Calculated properties

triclinic C₆Cl₄F₈N₂O₆ (No. 2) by rVV10 → mean atomic volume 14.3 Å^3/atom
rhombohedral bismuth triselenide by r2SCAN+D3(BJ) → mean atomic volume 29.0 Å^3/atom; vs experiment: volume 28.38 Å³/atom (diffraction)
orthorhombic chromous chloride (No. 36) by HSE06+D3 (remark: not the ground state) → mean atomic volume 23.7 Å^3/atom; vs experiment: CrCl2 (Pnnm): volume 22.88 Å³/atom (diffraction)
BaMg2Si2O7 (C2/c), +1.5% biaxial strain in the (001) plane by rigid-ion Morse (force field) → mean atomic volume 13.6 Å^3/atom; vs experiment: unstrained BaMg2Si2O7 (C2/c): volume 13.19 Å³/atom (diffraction)
monoclinic Y₂FeCoGe₄ (No. 5), +1.5% (001) biaxial strain by DFT (PBEsol) → mean atomic volume 17.5 Å^3/atom
rhombohedral AlInSe₃ (No. 160) by HSE06+D3 → mean atomic volume 24.9 Å^3/atom
SnSi4 (Imm2) by GFN1-xTB (tight binding) → mean atomic volume 23.6 Å^3/atom
C20H8N2S4 (P21/c) by r2SCAN+D3(BJ) → mean atomic volume 11.5 Å^3/atom; vs experiment: volume 11.75 Å³/atom (173 K, diffraction)
monoclinic indium pyrosilicate (No. 12), -3% (010) biaxial strain by MACE-MPA-0 (machine-learned potential) → mean atomic volume 12.1 Å^3/atom; vs experiment: unstrained In2Si2O7 (C2/m): volume 11.89 Å³/atom (300 K, diffraction)
SrNiPdGe (P-6m2) by SevenNet-0 (machine-learned potential) → mean atomic volume 20.8 Å^3/atom
Ga2Al6P6BiSb (Cm), at 1.5 GPa by DFT (PBEsol) → mean atomic volume 22.1 Å^3/atom
tetragonal Ir₄CoAl₅ (No. 123), +1.2% (001) biaxial strain by DFT (PBEsol) → mean atomic volume 13.2 Å^3/atom
monoclinic YLuH₂O₂S₂ (No. 6), +1.2% (001) biaxial strain by PET-OMAD-S (machine-learned potential) → mean atomic volume 14.9 Å^3/atom
orthorhombic tetraindium tritelluride (No. 58) by PET-OMat-S+D3(BJ) (machine-learned potential) → mean atomic volume 31.5 Å^3/atom; vs experiment: volume 31.62 Å³/atom (diffraction)
orthorhombic NaCu₃ZrSe₂S₂ (No. 35) by DFT (PBEsol) → mean atomic volume 21.3 Å^3/atom
trigonal ordered Sr₀.₂₅Ca₀.₇₅Ag (No. 156) by HISS → mean atomic volume 34.0 Å^3/atom